Simulation summary

PBE+D3 predicts that a two-dimensional (2D) nanosheet of BaSn3O4 (barium tin oxide) (remark: doubtful) has an ionization potential of 4.85 eV.

optB88-vdW gives SrTaO3 [Pm-3m] (on the lattice of BaTaO3) a density of states within about 0.2 eV of the Fermi energy of 0.249 states/eV per atom, a Hill shear modulus of 79.88 GPa, a Young's modulus (Voigt–Reuss–Hill average) of 204.0 GPa, an elastic stiffness constant C11 of 313.1 GPa, an elastic stiffness constant C12 of 72.11 GPa and an elastic stiffness constant C44 of 60.33 GPa.

PET-MAD-S 1.6+D3(BJ) (machine-learned potential) gives InGaS3 (indium gallium sulfide) [Cm] (+0.75% biaxial strain in the (010) plane) an E(ε) − E(0) of 0.923 meV per atom and a mean in-plane stress (negative in compression) of 0.923 GPa.

MEAM (force field) gives MnCoNi6 [P4/mmm] (-1.5% uniaxial strain along [001], other dimensions held) an E(ε) − E(0) of 2.025 meV per atom and a longitudinal stress in uniaxial tension (+) or compression (−) of -3.951 GPa.

SevenNet-0 (machine-learned potential) predicts that TiVO4 (titanium vanadium oxide) [P21/c] has an energy relative to the Pmn21 ordering of 1.709 meV per atom.

PBE+SOC gives TiRe [Cmmm] a density of states within about 0.2 eV of the Fermi energy of 1.004 states/eV per atom and a mean magnitude of the group velocity on the Fermi surface of 4.265 10⁵ m/s.

optB88-vdW gives HfSSe [P3m1] a theoretical band gap of 0.79 eV.

LAK predicts that diamond-cubic Ge [Fd-3m] has a bulk modulus of 63 GPa. In the lab, it shows a bulk modulus of 77 GPa (diamond structure, single crystal).

r²SCAN predicts that Pd3As (palladium arsenide) [I-4] (+1% biaxial strain in the (001) plane) has a (001) out-of-plane strain of -1.406 %.

PBEsol predicts that ordered Hf0.25Zr0.25Ti0.5Si [Pm] (+1.5% biaxial strain in the (010) plane) has a maximum distance from Hf to its first-shell neighbors of 2.887 Å and a (010) out-of-plane strain of -1.127 %.

LDA gives SrIn2 [P6/mmm] (remark: doubtful: it relaxed to a cell whose proportions differ from the given one's by over 8%) a Debye temperature from elastic constants of 220.1 K.

r2SCAN+D3(BJ) gives Se5S [P1] (-2% uniaxial strain along [001]) an effective mass of electrons of 0.28 m_e.

vdW-DF2 gives TiSi (titanium silicide) [Cmmm] a density of states within about 0.2 eV of the Fermi energy of 0.641 states/eV per atom.

CHGNet 0.3.0 (machine-learned potential) predicts that a sheet of MoSSe (+0.5% biaxial strain in its plane) has a lowest q = 0 optical phonon frequency ν_opt (minus sign if imaginary) of 151.6 cm⁻¹.

MACE-MPA-0 (machine-learned potential) gives intermetallic TiCo [P-6m2] a formation energy of -0.06 eV per atom. Experimentally, TiCo (Pm-3m) has a formation enthalpy of -82.6 kJ/mol (298 K, direct synthesis calorimetry).

LDA gives ScAlO3 [R32] (+1.5% biaxial strain in the (10-10) plane) a mean atomic volume of 9.9 Å3/atom. When unstrained ScAlO3 (Pnma) is measured, the volume is 9.30 Å³/atom (diffraction).